DFT results

- HgTi3N2 (P63/mmc), (0001) surface: r2SCAN meta-GGA WF 3.87 eV
- KLiCdO2 (C2/m): AFQMC on cohesion (against r2SCAN) ΔE_coh (AFQMC − DFT) -0.01 eV atom⁻¹
- B1 CeN(100): DFT-LDA WF 2.03 eV
- tetragonal NbP(112) (I41md): r2SCAN meta-GGA surface formation energy 2.21 J/m2
- tetragonal GaMg2AgSe4 (I-42m): r2SCAN+rVV10 volume per atom 25.2 Å3/atom
- BaP8 (P-1): r2SCAN meta-GGA shear modulus 29 GPa, E-modulus 70 GPa
- trigonal CdAgNaSe2 (P3m1): AFQMC on cohesion (with the RPA's size correction) AFQMC cohesive energy 2.74 eV atom⁻¹, correlation share of E_coh 42 %
- cubic Bi4In3Tl (P-43m), no spin: r2SCAN+rVV10 shear modulus 11.8 GPa, E-modulus 31.6 GPa
- MnAl2O4 spinel (Fd-3m): r2SCAN+U bulk modulus K 199 GPa; vs experiment: bulk modulus = 200 GPa (single crystal, Brillouin scattering)
- cubic AgLi2Sb (F-43m): AFQMC on the volume (with the RPA's size correction) auxiliary-field QMC bulk modulus B 58.7 GPa, AFQMC equilibrium volume 17.69 Å3/atom, auxiliary-field quantum Monte Carlo correction to the volume -2.2 %; vs experiment: volume = 17.83 Å³/atom (diffraction)
- Co3CdN (Pm-3m): r2SCAN meta-GGA magnetization M 0.75 μB/atom
- AlPO4 (P21): DD-r2SCANH DD-r2SCANH minimum direct gap minus fundamental gap 0.01 eV
- YAg4Al2 (I4/mmm): derived from r2SCAN and from the RPA on the volume (on r2SCAN's orbitals) relative shrinkage in the random-phase approximation (RPA) 0.7 %
- Nb5Ga3 (I4/mcm): DFT (PBEsol) E_form -0.37 eV atom⁻¹; vs experiment: formation enthalpy = -212 kJ/mol (powder, high-temperature direct synthesis calorimetry)
- orthorhombic AsPO5 (P212121): diffusion Monte Carlo on cohesion (with LDA's fixed nodes) DMC cohesive energy 4.71 eV atom⁻¹
- Th3Si4 (Immm): r2SCAN meta-GGA bulk modulus K 107 GPa
- tetragonal Co2CaGe2 (I4/mmm): the RPA on formation and cohesion (on r2SCAN's orbitals) (remark: from ferromagnetic hcp Co) ΔE_f^RPA -0.41 eV atom⁻¹
- tetragonal VRb2F6 (I4/mmm): r2SCAN meta-GGA E_form -3.24 eV atom⁻¹
- triclinic SnRb2O2 (P-1): r2SCAN+rVV10 E_form -1.56 eV atom⁻¹
- defect chalcopyrite Ga2ZnTe4: HSE06+D3 magnetization M 0.00 μB/atom
- tetragonal GaZn2AgSe4 (I-4): HSE06 hybrid DFT computed E_g^dir 1.58 eV, computed fundamental gap including spin–orbit effects 1.47 eV
- monoclinic Ir5Mn (C2/m), double counting: fixed, bands: r2scan, kelvin: 600: r2SCAN+DMFT at 600 K with a fixed double counting magnetic-ion contribution to the states at the poorer edge of the DMFT gap (0 if there is no gap or a wide band sets it) 0.00 %
- Fe5Si2B (I4/mcm): r2SCAN meta-GGA ρ 6.87 g/cm3, decomposition energy (negative if stable) 45 meV atom⁻¹, E_coh per atom 5.08 eV atom⁻¹, total DOS at the Fermi energy 0.69 per eV per atom
- CaFe2O4-type Y2SrO4: r2SCAN meta-GGA E_form -3.63 eV atom⁻¹
- orthorhombic Pt2MnCa2 (Immm): PBEsol+DMFT at 600 K with a fixed double counting magnetic-ion contribution to the states at the poorer edge of the DMFT gap (0 if there is no gap or a wide band sets it) 0.00 %, average long-lived magnetic moment of the Mn atoms from DMFT 3.86 Bohr magnetons
- cubic GaK3F6 (Fm-3m): r2SCAN meta-GGA volume per atom 16.4 Å3/atom; vs experiment: volume = 16.26 Å³/atom (diffraction)
- Mn2SiO3(OH)2·H2O (Pca21): derived from the RPA on the spins' coupling (on r2SCAN+U's orbitals) RPA energy of the ferromagnetic state relative to the most stable antiparallel order 17 meV per magnetic atom
- hexagonal ZnNiDy (P-62m): r2SCAN meta-GGA bulk modulus K 97 GPa
- orthorhombic In2NiCa(130) (Cmcm), no spin: r2SCAN meta-GGA surface formation energy 0.86 J/m2
- cubic K2CsSb(311): r2SCAN+rVV10 surface formation energy 0.41 J/m2
- rhombohedral Ge3Te4 (R-3m): r2SCAN meta-GGA ρ 6.16 g/cm3, decomposition energy (negative if stable) 49 meV atom⁻¹, E_coh per atom 2.97 eV atom⁻¹, total DOS at the Fermi energy 0.62 per eV per atom
- orthorhombic PdBaS2 (Cmcm): r2SCAN meta-GGA magnetization M 0.00 μB/atom